DFT results

Within PET-OMat-S (machine-learned potential), Hf₃Ti₃GeSi₂ (P6̄2m) (remark: without LO-TO splitting) is found to have a highest zone-center phonon of 346 cm-1.

Within PET-OMat-S (machine-learned potential), MgCd3Te4 (I-42m) (-0.75% biaxial strain in the (110) plane) is found to have an energy relative to the unstrained cell of 0.662 meV/atom and a mean in-plane stress, positive in tension of -0.412 GPa.

A15 Nb3Sn (Pm-3n) was studied in optB86b-vdW, where its density of states within about 0.2 eV of the Fermi level equals 1.520 states/eV per atom.

USbBi (P4/nmm) (+2.4% (100) biaxial strain) was studied in SevenNet-0 (machine-learned potential), where its energy relative to the unstrained cell equals 4.076 meV/atom and its mean in-plane stress, positive in tension equals 1.017 GPa.

Heusler MnCo₂Si (Fm3̄m) (-1.6% (001) biaxial strain) was studied in PBEsol, where its volume equals 10.6 Å³/atom. In the lab, unstrained MnCo2Si (Fm-3m) shows a volume of 11.09 Å³/atom (diffraction).

CdCr₂TiO₆ (cadmium chromium titanium oxide) (R3) was studied in PBEsol, where its hole mass (harmonic mean over directions) equals 1.897 m_e, its shear modulus (Hill average) equals 78.41 GPa, its Young's modulus (Hill average) equals 208.2 GPa, its elastic constant C11 equals 333.9 GPa, its elastic constant C12 equals 174.7 GPa and its elastic constant C13 equals 144.3 GPa.

BaCaBi (P4/nmm) was studied in HSE06, where its volume equals 39.7 Å³/atom.

Within HSE06, intermetallic SrAu₃Al₂ (P6/mmm) is found to have a computed band gap of 0.00 eV.

Y₅NiSe₄ (yttrium nickel selenide) (I4/m) was studied in MACE-MPA-0 (machine-learned potential), where its shear modulus (Hill average) equals 37.78 GPa, its Young's modulus (Hill average) equals 94.78 GPa, its elastic constant C11 equals 123.0 GPa, its elastic constant C12 equals 36.74 GPa, its elastic constant C13 equals 25.64 GPa and its elastic constant C33 equals 157.9 GPa.

Within vdW-DF2, HgBe₇S₅Se₃ (P3m1) is found to have an electron effective mass of 0.81 m_e.

Within PET-OMat-S (machine-learned potential), Cd3SbBr3 (Pm-3m) is found to have a longitudinal speed of sound in a polycrystal of 3.195 km/s, a transverse speed of sound in a polycrystal of 1.717 km/s and an elastic Debye temperature of 184.0 K.

Within r2SCAN, Nb2Pd (Fmmm) is found to have a lattice constant a of 3.590 Å, a lattice constant b of 4.298 Å, a lattice constant c of 13.05 Å, a density of 9.639 g/cm³ and a mean distance to the nearest neighbour of 2.781 Å.

Within WC, Hg₂C (mercury carbide) (Fm3̄m) is found to have a computed band gap of 0.00 eV.

Within r2SCAN, Ga8Si3GeO4 (C2) (-1.5% biaxial strain in the (100) plane) is found to have a lattice constant a of 7.208 Å, a lattice constant b of 10.36 Å, a lattice constant c of 7.022 Å, a density of 4.932 g/cm³, a mean distance to the nearest neighbour of 2.131 Å and a shortest distance from Ga to its first shell of neighbours of 2.053 Å.

Within PBEsol+DMFT, ordered TiS₁.₅Se₀.₅ (P3m1) is found to have a largest lasting moment of a d shell in the paramagnet of 0.091 μB, a largest instantaneous moment of a d shell of 1.476 μB and a mass enhancement of the quasiparticles of 1.070.

Hf₂PtNiSi₂ (hafnium platinum nickel silicide) (R3m) was studied in LAK, where its electron effective mass equals 0.89 m_e.

Within r2SCAN, HoSH (P6̄m2) is found to have a computed band gap of 0.00 eV.

Within MACE-MPA-0 (machine-learned potential), CoNi₃PtGe (cobalt nickel platinum germanide) (P3m1) is found to have an elastic constant C44 of 27.48 GPa, a Poisson's ratio (Hill average) of 0.394, a longitudinal speed of sound in a polycrystal of 4.765 km/s, a transverse speed of sound in a polycrystal of 1.991 km/s and an elastic Debye temperature of 290.9 K.

Within HSE06, CaFeOS (P2₁) (constrained to the CaFeOSe lattice) is found to have a magnetic moment of 0.00 μB/atom.

ZrRuFeSi (F-43m) was studied in WC (remark: doubtful: it includes the strain energy of another functional's geometry), where its formation energy equals -0.58 eV/atom.

Sn₃Si₆C (Imm2) (-0.5% (001) biaxial strain) was studied in WC, where its computed band gap equals 0.00 eV.

Zr₂PtS₆ (zirconium platinum sulfide) (C2/m) (6 GPa) was studied in r2SCAN+rVV10, where its computed smallest direct gap equals 0.917 eV.

ordered CaZn₃Si₀.₅Ge₀.₅ (Amm2) was studied in optB88-vdW (remark: doubtful: it includes the strain energy of another functional's geometry), where its formation energy equals -0.36 eV/atom.

Within r2SCAN, NaAu₃ZrSe₂S₂ (Cmm2) is found to have a formation energy of -0.72 eV/atom.